formula & space group & method & remark & volume [Å^3/atom] & measured \\
\hline
Hf4GaSnN2 & P-6m2 & PET-OMAD-S (machine-learned potential) & - & 15.7 & - \\
Ir1 La1 Sn3 & I4mm & PBEsol & - & 24.7 & - \\
As1 Ba1 Cu1 & P-6m2 & PET-MAD-S 1.6 (machine-learned potential) & - & 25.2 & - \\
Be1 Cd1 P4 Si2 & I-4 & r2SCAN & - & 18.9 & - \\
Bi2 Ca1 S4 & R-3m & r²SCAN+D3(BJ) & - & 25.3 & - \\
Cu1 In8 Ir3 & Pm-3m & HSE06 & - & 21.3 & - \\
Cu1 Ni1 Zr2 & P21/m & PBEsol & - & 16.6 & - \\
α-MoB2 & P6/mmm & PET-OMAD-S (machine-learned potential) & - & 8.6 & volume 8.14 Å³/atom (diffraction) \\
Ca2 Cu1 & Pnma & PET-OMat-S (machine-learned potential) & - & 30.1 & - \\
Cd1 Hg1 S4 Zn2 & I-4 & vdW-DF-cx & - & 22.7 & - \\
Ta2WMo & P4/mmm & PET-MAD-S 1.6 (machine-learned potential) & - & 16.8 & - \\
Cd1 Mg4 Mn3 S4 Te4 & Cm & r2SCAN & - & 27.5 & - \\
Ag2 Cd6 Sr1 Zn2 & Amm2 & r2SCAN & - & 21.7 & - \\
Cl6 K2 Li1 Sc1 & I4/m & PBEsol & - & 24.1 & - \\
Ge1 Si1 Zr2 & Pmc21 & PBEsol & - & 17.8 & - \\
CdSe & Pmmn & r2SCAN & - & 31.4 & CdSe (P63mc): volume 28.05 Å³/atom (diffraction) \\
In2 Mg1 Po4 & I-42m & r2SCAN & - & 38.7 & - \\
Si2GeO6 & C222 & r2SCAN & - & 14.5 & - \\
Nb3 Si6 Ta5 & Amm2 & r2SCAN & - & 16.0 & - \\
Al3 Ge4 In1 O14 & R-3m & PBEsol & - & 9.6 & - \\
Cr3 Mo4 Ta2 V2 W5 & I-42m & r2SCAN & - & 14.9 & - \\
Ni2 Pd2 Pt1 Zr1 & Imm2 & TM & - & 14.3 & - \\
Al1 W5 & C2/m & PBEsol & - & 15.5 & - \\
Sc3 Si2 Sn3 & P-62m & PET-OMAD-S (machine-learned potential) & - & 20.5 & - \\
Ni1 Os1 Si4 Y2 & Pm & r2SCAN & - & 17.1 & - \\
Cu3 Ir4 Ni3 Pt4 & P1 & PBEsol & - & 13.1 & - \\
CaPS3 & C2/m & rev-vdW-DF2 & - & 24.0 & - \\
CaLaSi2 & Cmcm & PBEsol & - & 24.0 & - \\
Co3 Ni1 Ti8 & C2/m & HSE06 & doubtful & 14.7 & - \\
Ag1 In1 Te4 & P-1 & MACE-MPA-0 (machine-learned potential) & - & 31.2 & - \\
Co5NiAl6 & P2/m & PET-OMAD-S (machine-learned potential) & - & 11.3 & - \\
Al3 As5 B2 & Imm2 & r2SCAN & - & 18.9 & - \\